Calculated properties

Formula & Space group & Case & Method & Remark & Result & lab value \\
\hline
Lu4S4TeSe & C2/m & - & PET-OMAD-S (machine-learned potential) & - & volume per atom 26 Å^3/atom & - \\
Cd2Hg3Zn3Se8 & P3m1 & - & DFT (r2SCAN) & doubtful & c-axis component of the lattice thermal conductivity tensor at 300 K 0.405 W/m·K & - \\
3R-WS2 & R3m & +6.75% shear strain between [11-20] and [0001] & r2SCAN+D3(BJ)+SOC & - & calculated E_g 1.0 eV & unstrained WS2 (3R, R3m): optical gap = 2.07 eV \\
SnPtS4 & P-3m1 & - & r2SCAN+rVV10 & - & harmonic average of the effective mass of holes over crystal directions 1.162 m_0 & - \\
InRhF6 & R-3 & - & r2SCAN0 & - & calculated E_g 5.4 eV & - \\
Pd3In2Ge & P6/mmm & - & MACE-MPA-0 (machine-learned potential) & - & c44 30.06 GPa; Poisson's ratio (Voigt–Reuss–Hill average) 0.331; longitudinal wave velocity of the polycrystalline aggregate 4.101 km s⁻¹; isotropic aggregate V_S 2.063 km s⁻¹; θ_D from the mean sound velocity 252.5 K & - \\
Ba2SrPbSe4 & P2/m & - & GW (G0W0 from HSE06) & - & calculated E_g 3.3 eV & - \\
Mg2LaCu2 & I4/mmm & - & DFT (r2SCAN) & - & ρ 4.958 g/cm^3; ⟨d_NN⟩ 2.735 Å; a-axis lattice constant 4.148 Å; c 12.25 Å; average Cu-site bond length (5 nearest neighbors) 2.704 Å & - \\
Sr2ZrTiN4 & P4mm & - & DFT (r2SCAN) & doubtful & m_e* 0.35 m_0 & - \\
CuBiS2 & Pnma & - & PET-OMat-S+D3(BJ) (machine-learned potential) & - & volume per atom 21 Å^3/atom & volume = 21.81 Å³/atom (diffraction) \\
GaAsS4 & I-4 & - & TM & doubtful & harmonic average of the effective mass of holes over crystal directions 0.589 m_0 & - \\
Ce3Ni2O6 & I4/mmm & - & hybrid DFT (HSE06) & doubtful & total magnetic moment per atom 0.4 Bohr magnetons per atom & - \\